First-principles data

Within HSE, Si3SbBr (P3m1) is found to have a calculated bandgap energy of 1.47 eV.

Within r2SCAN+rVV10, tetragonal BaCu2O2(100) surface (I41/amd) is found to have a semilocal electron affinity χ = E_vac − E_C of 1.96 eV and a semilocal ionization energy of 3.52 eV.

Ti2CH (R-3m) was studied in r²SCAN, where its average volume per atom equals 9.9 A^3/atom.

Within r2SCAN+rVV10, tetragonal Ba3Cu2Ge2O3 (I4/mmm) is found to have a B_0 of 84 GPa.

triclinic GdAg24AlRh6F48 (P1) was studied in HSE, where its calculated bandgap energy equals 2.62 eV.

Experimentally, SnS (Pnma) has a volume of 24.19 Å³/atom (diffraction). Within r2SCAN+rVV10, tetragonal SnS (P-4) (without spin polarization) is found to have an average volume per atom of 25.6 A^3/atom.

tetragonal HfTa2Ga4(112) surface (I4/mmm) was studied in r²SCAN, where its surface energy σ equals 1.91 J/m2.

Within HSEsol, monoclinic Cu16Hg8Si7PoTe32 (Cm) is found to have a calculated bandgap energy of 0.48 eV.